tetragonal AlCuO₂ [P4/mmm, No. 123] by PBE+D3(BJ) => cell volume per atom 10 A^3/atom; vs experimental value: AlCuO2 (R-3m): volume = 10.04 Å³/atom (diffraction)